formula, space group, system, theory, remark, result, measured
rhombohedral Cd1 Pb1 Se1 Te1, R3m, -, r²SCAN, doubtful: it includes the strain energy of another functional's geometry, formation enthalpy -0.54 eV/atom, -
trigonal As3 Ga2 In1, P3m1, +0.8% biaxial strain in the (10-10) plane, vdW-DF-C09, -, ΔE vs. the undeformed cell 1.251 meV atom⁻¹; average in-plane stress (tensile positive) 0.932 GPa, -
orthorhombic magnesium germanium nitride, Pna2₁, +3% biaxial strain in the (100) plane, PET-MAD-S 1.6 (machine-learned potential), -, atomic volume 12.2 Å3/atom, -
AlB2-type tantalum diboride, P6/mmm, -, GGA-PBE, -, density of states N(E) averaged over approximately EF ± 0.2 eV 0.342 states/eV per atom; Fermi velocity averaged over the Fermi surface 8.579 10⁵ m/s; GH 200.1 GPa; Young's modulus E in the Hill approximation 492.5 GPa; elastic stiffness c11 599.2 GPa; elastic stiffness c12 147.2 GPa, "shear modulus 228 GPa (powder), Young's modulus 478 GPa (ceramic, 298 K, extrapolated to zero porosity)"
cubic Au1 Br6 Na2 Y1, Fm-3m, -, GGA-PBE, -, formation enthalpy -1.28 eV/atom, -
orthorhombic As2 La1 Li1 V1, Pmmm, "+3.6% biaxial strain in the (100) plane, other dimensions held", DFT-LDA, -, density of states N(E) averaged over approximately EF ± 0.2 eV 0.731 states/eV per atom; near-EF spin polarization 28.68 %; max. atomic spin moment ms 1.675 Bohr magnetons, -
orthorhombic As2 Co1 Mn1, Pmn2₁, -, DFT-LDA, -, magnetic moment 0.29 μB/atom, -
AuGa2, Fm-3m, -, WC, -, calculated VBM–CBM gap 0.00 eV, "band gap 0 eV (CaF2 type, a metal, no gap)"
Ge4Si, C2/m, -, GFN1-xTB (tight binding), -, atomic volume 23.9 Å3/atom, -
cubic Ga1 O2 Rb1, Fd-3m, at 5 GPa, HSE06@PBE, -, calculated smallest direct gap 4.613 eV, -
orthorhombic Br2 Cl3 Cs2 I1 Pb2, Pmm2, +1% biaxial strain in the (001) plane, GGA-PBE, -, me* 0.23 mₑ, -
monoclinic Ni4 Si1 Sn3, Pm, "+3% biaxial strain in the (010) plane, other dimensions held", GGA-PBEsol, -, density of states N(E) averaged over approximately EF ± 0.2 eV 0.317 states/eV per atom; ΔE vs. the undeformed cell 19.99 meV atom⁻¹; average in-plane stress (tensile positive) 6.468 GPa, -
tetragonal Hf1 O6 Pb1 Sr2, I4/m, -, HSE06@PBE, -, calculated VBM–CBM gap 4.31 eV, -
trigonal Al1 Ga1 In1 N3, P3m1, -, HSE06@PBE, -, calculated smallest direct gap 2.819 eV, -
monoclinic Mg1 O8 W2 Zn1, P2, -, PBE0, -, calculated VBM–CBM gap 5.29 eV, -
rhombohedral Au4 C3, R-3m, -, PBE+D3(BJ), -, density of states N(E) averaged over approximately EF ± 0.2 eV 0.424 states/eV per atom, -
orthorhombic Mo1 N6 W5, Imm2, +3% biaxial strain in the (001) plane, GGA-PBEsol, -, density of states N(E) averaged over approximately EF ± 0.4 eV 0.525 states/eV per atom; ΔE vs. the undeformed cell 40.81 meV atom⁻¹; average in-plane stress (tensile positive) 20.90 GPa, -
TaHf2C3, Immm, -, GGA-PBE, -, density ρ 13.13 g/cm³; ⟨dNN⟩ 2.279 Å; lattice parameter along the a axis 3.244 Å; unit-cell parameter b 4.592 Å; length of lattice vector c 9.749 Å; average distance from the Hf site to its 6 nearest neighbors 2.308 Å, -
orthorhombic Br3 Cl3 Cs2 Tl2, Fmm2, -0.8% uniaxial strain along [010], r²SCAN, -, direction-averaged hole mass mh (harmonic mean) 0.505 mₑ; ΔE vs. the undeformed cell 0.319 meV atom⁻¹; uniaxial stress (tension positive) -0.279 GPa, -
rhombohedral zinc metastannate, R3c, -0.75% uniaxial strain along [0001], GGA-PBE, doubtful, direction-averaged hole mass mh (harmonic mean) 2.587 mₑ, -
CaIn2Si2, P4mm, +3% biaxial strain in the (001) plane, revTPSS, -, density of states N(E) averaged over approximately EF ± 0.2 eV 0.208 states/eV per atom, -
NbZr2GeO8, P-4m2, -, GGA-PBE, -, atomic volume 11.3 Å3/atom, -
tetragonal Ba2 Hf1 O6 Zr1, P4/mmm, +2.25% uniaxial strain along [001], GGA-PBEsol, -, ΔE vs. the undeformed cell 6.145 meV atom⁻¹; uniaxial stress (tension positive) 6.023 GPa, -
SrCaTi2O6, Cmcm, -, PBEsol+U, doubtful, direction-averaged hole mass mh (harmonic mean) 1.613 mₑ, -